(NH4)2CuBr4·2H2O (P42/mnm): theory against experiment

### Volume
| source | value | notes |
|---|---|---|
| r²SCAN+rVV10 | 12.04 Å³/atom | calculated |
| expt. | 12.20 Å³/atom | diffraction |